Simulation summary

Calculations on Lu₂Si₂O₇ in P2₁/c, No. 14 with HSE06 hybrid DFT yield a calculated bandgap energy of 6.65 eV. Experiment gives Lu2Si2O7 (C2/m) an optical gap of 7.15 eV (10 K, exciton peak in synchrotron VUV luminescence excitation).
Calculations on Ba₁₂Hf₆Zr₅TiO₃₆ in C2/m, No. 12 with r2SCAN meta-GGA (remark: without LO-TO splitting) yield a highest optical phonon frequency at Γ of 803 1/cm.
Calculations on WSi₂ in C222, No. 21 with DFT (PBEsol) yield a shear modulus μ of 187 GPa and a modulus of elasticity in tension of 442 GPa. In the lab, WSi2 (I4/mmm) shows a shear modulus of 204 GPa and a Young's modulus of 467.9 GPa.
With HSE06 hybrid DFT, we obtain for SnGeO₃ in R3̄, No. 148 a calculated bandgap energy of 3.72 eV.
Calculations on Tl₄CdNb₂O₈ in P4̄, No. 81 with an independent-particle absorption spectrum (r2SCAN, shifted to HSE06's gap) yield a calculated absorption onset relative to the band gap of 0.23 eV, a birefringence at 589 nm of 0.150 and an index of refraction at 589 nm of 2.02.
Calculations on Sc2Hf4C7 in I4/mmm with r2SCAN meta-GGA yield an ω_ln of 39.6 meV, a London magnetic penetration depth of the defect-free crystal from r2SCAN of 78 nm, a coherence length ξ of the defect-free superconductor calculated with the r2SCAN functional of 1137 nm and a r2SCAN product λ⟨ω²⟩ of EPC constant and mean square phonon frequency of 1076 meV².
Calculations on CsRbPb₂ in I4₁/acd, No. 142 with r2SCAN+rVV10 yield a density of 5.88 g/cm3, an energy above the convex hull of competing phases of 11 meV/atom and an E_coh of 2.32 eV per atom.
Calculations on CdZnAs₄ in P2₁/c, No. 14 with r2SCAN+rVV10 yield an average volume per atom of 24.9 Å³/atom.
Calculations on HgAl2S4 in Fd-3m with Meep, on r2SCAN with the gap of HSE06 yield a zone efficiency of a planar lens at 532 nm of 75 %.
Calculations on Y2GeO5 in C2/c with r2SCAN meta-GGA yield a lattice contribution to the thermal conductivity along a at 300 K (Boltzmann transport, r2SCAN functional) of 3.29 W/m-K, a lattice thermal conductivity along the b axis at 300 K (BTE, r2SCAN) of 3.37 W/m-K, a κ_L,c(300 K) from DFT (r2SCAN) + phonon BTE of 3.06 W/m-K, a MFP below which phonons contribute 50% of κ_lat at 300 K (r²SCAN, BTE) of 21.8 nm, an average lattice thermal conductivity κ_L at 300 K without isotope scattering (Boltzmann transport equation, r2SCAN) of 3.24 W/m-K and a fractional four-phonon contribution to the inverse lifetime of heat-carrying phonons at 300 K from Boltzmann transport theory at the r2SCAN level of 7.7 %.
Calculations on LuTe2 in C2/m with r2SCAN meta-GGA yield a net magnetization of 0.00 μ_B/atom.
Calculations on Ca₃Ta₂Nb₄O₁₂ in Pmm2, No. 25 with r2SCAN meta-GGA yield an average volume per atom of 12.5 Å³/atom.
Calculations on the (321) surface plane of Ag₃Sn₂Si₃P₆ in I4̄3m, No. 217 with r2SCAN+rVV10 (remark: may be polar) yield a surface formation energy of 1.11 J/m2.
With r2SCAN meta-GGA, we obtain for the (110) surface of FeNiB2 in P21/m an E_vac − E_F of 5.27 eV.
With the Bethe-Salpeter equation for an X-ray absorption spectrum (on r2SCAN's bands), we obtain for (NO)(PF₆) in Cc, No. 9 a X-ray absorption cross section at the first maximum of the oxygen K edge from the Bethe–Salpeter equation of 10.23 Mb.
With r2SCAN+rVV10, we obtain for IrTe2 in Pa-3 a density of 10.94 g/cm3, an energy above the convex hull of competing phases of 79 meV/atom, an E_coh of 4.46 eV per atom and an electronic DOS g(E_F) of 0.76 per eV per atom. In the lab, IrTe2 (P-3m1) shows a density of 10.3 g/cm³ (X-ray density).